[HSE06@PBE] Ga2AlP2As in P3m1: calculated band gap = 1.88 eV
[DFT (LDA)] Sb8Se6Te3S3, isolated sheet (remark: doubtful): VBM depth below vacuum = 5.05 eV
[PET-MAD-S 1.6+D3(BJ) (machine-learned potential)] MoSeTe in P-3m1: volume per atom = 23.0 Å3/atom
[DFT (PBE)] TaAg4W3 in Im-3m: ΔHf = 1.04 eV/atom
[DFT (PBEsol)] WMoCuAl5 in P4/mmm, Sn(Al) (next to 8 Al and 4 W), site fraction 1/20: lattice constant a = 3.782 Å, unit cell dimension c = 8.220 Å, mean dopant-site bond length (CN = 12) = 2.858 Å, change in average atomic volume = 1.657 %
[DFT (PBEsol)] HfZr2N3 in C2/m: ΔHf = -1.92 eV/atom
[DFT (PBE)] Y3AlIn2N6 in P3m1 (remark: doubtful: it includes the strain energy of another functional's geometry): ΔHf = -0.86 eV/atom
[DFT (PBEsol)] CrSi2 in I4/mmm: volume per atom = 11.6 Å3/atom [expt.: CrSi2 (P6422): volume 12.02 Å³/atom (diffraction)]
[DFT (PBE)] thortveitite (Sc2Si2O7) in C2/m, V(O) (q = 0) (site 3 of 3), 33-atom supercell, referenced to the pure elements (remark: doubtful: it includes the strain energy of another functional's geometry): E_form = 5.65 eV
[DFT (r2SCAN)] PbFCl-type LaOCl(101) surface, slab thickness = 14.2 Å: calculated band gap = 4.47 eV
[DFT (LDA)] Ga4Te3Se in P3m1, Ga(Te) (q = 0) (site 2 of 3), 32-atom simulation cell (remark: doubtful: the moment doesn't fit the electron count, so bands are partly filled on this k-mesh): total magnetic moment per cell = 0.556 μB, maximum local spin moment = 0.100 μB
[DFT (PBEsol)] Nb2GaC MAX phase, Al(Ga), 12.5% Al-doped: near-Fermi-level density of states (DOS, window half-width ≈ 0.4 eV) = 0.402 states/eV per atom
[MACE-MPA-0 (machine-learned potential)] rock-salt NaCl in Fm-3m, (110) surface, 15.8 Å film: surface energy σ = 0.36 J m-2 [expt.: NaCl (Fm-3m): surface energy 0.3 J/m² (single crystal)]
[HSE06@PBE] HfZrO4 in P-4m2: calculated widest band gap in the vicinity of the Fermi level = 6.274 eV, calculated energy of the lowest unoccupied state relative to the highest occupied state = 6.274 eV
[SevenNet-l3i5 (machine-learned potential)] Si in I4_1/amd, F(i) (q = 0), (001) biaxial strain ε = -0.8%, 32-atom cell, relative to the pure elements: E_form = -1.01 eV
[DFT (LDA)] CdCl2 in R-3m, sheet, 1 layer: VBM depth below vacuum = 8.10 eV
[rSCAN] Si4C in I-4m2: near-Fermi-level density of states (DOS, window half-width ≈ 0.4 eV) = 0.073 states/eV per atom
[MACE-MPA-0 (machine-learned potential)] In5P2AsSb2 in P1, V(In) (q = 0) (site 2 of 5), 30-atom supercell, referenced to the pure elements: E_form = 2.10 eV
[DFT (PBEsol)] AlAs: highest Γ-point phonon frequency of the simulation cell = 383.2 cm-1
[DFT (PBEsol)] Na5LiC6 in Imm2: electron band mass = 0.83 m_0
[DFT (PBEsol)] IrCoGeSi(100) surface in P2_1, slab thickness = 13.8 Å: E_vac − EF = 4.65 eV
[DFT (r2SCAN)] Ti3NbSi8 in Amm2: near-Fermi-level density of states (DOS, window half-width ≈ 0.4 eV) = 0.299 states/eV per atom
[DFT (PBE)] GeSiN2O in Cc (remark: doubtful): mh* (harmonic average over directions) = 5.685 m_0
[revPBE] Pt3Rh5 in I4/mmm: calculated band gap = 0.00 eV
[TPSS] Hf2ZrS2Se4 in Cm, isolated sheet, 1 ML (remark: doubtful): electron band mass = 0.41 m_0
[HSE06@PBE] GeSiO4(001) surface in P2_1/c, slab thickness = 7.0 Å: calculated lowest direct bandgap = 4.830 eV
[rev-vdW-DF2] TaWS3Se in P3m1, As(Se), site fraction 1/4: substitutional energy = 1.59 eV
[DFT (PBEsol)] Hf2MoSiC4 in P3m1, N substituting for C (next to 1 Hf and 3 Mo), 1 in 16: substitutional energy = -1.83 eV
[mBJ] GeSi3 in P-4m2, V(Ge) (q = 0), 64-atom simulation cell (remark: doubtful): total magnetic moment per cell = 0.000 μB
[rVV10] TeSe11 in C2: electron band mass = 0.12 m_0
[HSE06@PBE] InGaN2(11-20) surface in P3m1, slab thickness = 8.3 Å: electron affinity = 4.29 eV
[DFT (LDA)] SnGe5 in P3m1, Mn substituting for Sn, 1 in 4: total magnetic moment per cell = 3.148 μB, maximum local spin moment = 2.852 μB